| crystal | space group | case | theory | remark | result | experiment |
|---|---|---|---|---|---|---|
| Nb3Cr | P4/mmm, #123 | - | WC | - | mean atomic volume 16.0 A^3/atom | - |
| Cs2ZnSi | Cmcm, #63 | - | DFT-PBEsol | - | bulk modulus K 15 GPa | - |
| W2N | P63/mmc | +3% biaxial strain in the (10-10) plane | DFT (LDA) | - | calculated bandgap energy 0.00 eV | - |
| MgHgTe2 | P3m1, #156 | - | DFT (r2SCAN) | - | conduction-band effective mass 0.07 mₑ | - |
| Mo2WSe6 | Cm, #8 | - | GFN1-xTB (tight binding) | doubtful: it relaxed to a cell whose proportions differ from the given one's by over 8% | softest optical mode frequency at q = 0 (negative if unstable) 83.63 cm^-1 | - |
| Ti4Al3 | P6/mmm, #191 | sheared by +1.5% between the [1-100] and [0001] axes | EAM (force field) | doubtful: it relaxed to a cell whose proportions differ from the given one's by over 8% | E_strain 0.369 meV/atom; τ 0.472 GPa | - |
| Na2ScSbS4 | P2/m, #10 | - | DFT-PBEsol | - | polycrystalline shear modulus in the Voigt-Reuss-Hill approximation 31.69 GPa; modulus of elasticity (Hill average) 78.60 GPa; Voigt-Reuss-Hill Poisson ratio ν_VRH 0.240; polycrystalline longitudinal sound velocity 5.251 km/s; transverse sound velocity vt of the polycrystalline aggregate 3.071 km/s | - |
| Ta2Pt3 | I4/mmm, #139 | - | AM05 | - | density of electronic states g(E) within roughly 0.2 eV on either side of the Fermi level 0.892 states/eV per atom | - |
| Ag2S | P212121 | - | DFT-PBEsol | - | mean atomic volume 17.4 A^3/atom | Ag2S (P21/c): volume = 17.97 Å³/atom (diffraction) |
| Mg4ZnS3Se2 | R3m, #160 | - | DFT (r2SCAN) | - | mean atomic volume 23.4 A^3/atom | - |
| Ag2ZnGeS4 | Pc, #7 | - | PET-OMat-S (machine-learned potential) | - | mean atomic volume 22.1 A^3/atom | - |
| La3Cu2 | Fmmm, #69 | - | DFT-PBEsol | - | mean atomic volume 25.1 A^3/atom | - |
| Pt2Zn2Si | P-3m1, #164 | keeping the Pt2Zn2Ge lattice | r²SCAN+SOC | - | density of electronic states g(E) within roughly 0.2 eV on either side of the Fermi level 0.320 states/eV per atom | - |
| Ba2SrMgAg2 | I4/mmm | - | DFT-PBEsol | - | bulk modulus K 25 GPa | - |
| Lu4CS3 | I4/mmm | - | PET-OMAD-S (machine-learned potential) | - | bulk modulus K 100 GPa | - |
| Al4SnAs2Se | I-42m, #121 | - | DFT-PBEsol | - | E_f -0.30 eV per atom | - |
| Cu2ZnBr4 | I-42m, #121 | - | r²SCAN+D3(BJ) | - | static k value 6.2 | - |
| Co2NiSi3P6 | C2, #5 | - | DFT-PBEsol | - | density of electronic states g(E) within roughly 0.4 eV on either side of the Fermi level 0.472 states/eV per atom; polycrystalline shear modulus in the Voigt-Reuss-Hill approximation 36.09 GPa; modulus of elasticity (Hill average) 98.43 GPa; highest Gamma-point phonon wavenumber of the calculated cell 520.3 cm^-1; energy of mixing ΔE_mix (reference states: NiSiP2 and CoSiP2, both in space group P-4m2) 2.305 meV/atom; Voigt-Reuss-Hill Poisson ratio ν_VRH 0.364 | - |
| Ta3In | P4/mmm, #123 | under uniaxial strain of +0.8% in the [001] direction | PET-OMAD-S (machine-learned potential) | - | mean atomic volume 18.4 A^3/atom | - |
| In2GaN2As | P3m1, #156 | sheared by +3% between the [1-100] and [11-20] axes | DFT (r2SCAN) | - | softest optical mode frequency at q = 0 (negative if unstable) 58.52 cm^-1 | - |
| TiMoAl4 | Amm2, #38 | - | hybrid DFT (HSE06) | - | calculated bandgap energy 0.00 eV | - |
| cesium hexafluoroiodate(V) | R-3, #148 | - | DFT-PBEsol | - | conduction-band effective mass 2.51 mₑ | - |
| Sc2S2Te | Immm, #71 | - | DFT (r2SCAN) | - | conduction-band effective mass 0.72 mₑ | - |
| Ti4InAlC2 | P-6m2 | - | DFT-PBEsol | - | mean atomic volume 14.1 A^3/atom | - |